Computed values

According to PBE, Co₂CaAs₂ in No. 139 has a DOS within ~0.4 eV of EF of 0.662 states/eV per atom and a maximum atom-resolved spin moment of 0.689 μ_B. Experiment gives it an ordered moment of 0.37 μB (for Co, 10 K, saturation magnetisation).
At the PBEsol level, a B_C center (site 2 of 2) in Si₂CGe in No. 160 (sublattice concentration 1/8) shows a DOS within ~0.4 eV of EF of 0.185 states/eV per atom.
At the LDA level, ordered Zr₀.₅Ti₀.₅Cl₃ in No. 162 (remark: doubtful) shows a DOS within ~0.4 eV of EF of 0.388 states/eV per atom and a degree of spin polarisation around EF of 57.59 %.
At the revTPSS level, ZrTi2VC4 in Pmmm shows a DOS within ~0.4 eV of EF of 0.314 states/eV per atom.
At the PBE level, As substituting for Ge in Sn5Ge3 in P-43m (1 in 12) shows a DOS within ~0.4 eV of EF of 0.131 states/eV per atom.
According to rSCAN, Au substituting for Rh in RuRhAl2 in P4/mmm (25% Au) has a DOS within ~0.4 eV of EF of 0.196 states/eV per atom.
According to MS2, TiW₂HfO₈ in No. 47 has a DOS within ~0.4 eV of EF of 0.602 states/eV per atom.
At the rSCAN level, ZrNbN2 in P-6m2 shows a DOS within ~0.4 eV of EF of 0.374 states/eV per atom.
According to LDA, a V_Si[0] center in GeSiCSn in No. 160 (28 atoms per supercell) has a DOS within ~0.4 eV of EF of 0.194 states/eV per atom.
According to optB86b-vdW, a vanadium substitutional on titanium in hexagonal TiB₂ (sublattice concentration 1/8) has a DOS within ~0.4 eV of EF of 0.191 states/eV per atom.
At the PBEsol level, a V_H[0] center in fluorite-type LuH₂ (24 atoms per supercell) shows a DOS within ~0.4 eV of EF of 0.231 states/eV per atom.
At the PBE level, a neutral N-on-C antisite in Ti2CN in P4/mmm (32-atom cell) shows a DOS within ~0.4 eV of EF of 0.323 states/eV per atom.
At the PBE+D3(BJ) level, a Cd_Ag center (site 1 of 2) in Al₅CuAg₄ in No. 187 (25% Cd doping) shows a DOS within ~0.4 eV of EF of 0.290 states/eV per atom.
At the r2SCAN+SOC level, an In_Si center in alpha-ThSi2-type LaSi₂ (sublattice concentration 1/20) shows a DOS within ~0.4 eV of EF of 0.439 states/eV per atom.
According to PBEsol, a V_Sb[0] center in Au₅Sb in No. 155 (24 atoms per supercell) (remark: doubtful) has a DOS within ~0.4 eV of EF of 0.323 states/eV per atom.
At the PBE level, HfZrCN in R3m shows a DOS within ~0.4 eV of EF of 0.235 states/eV per atom.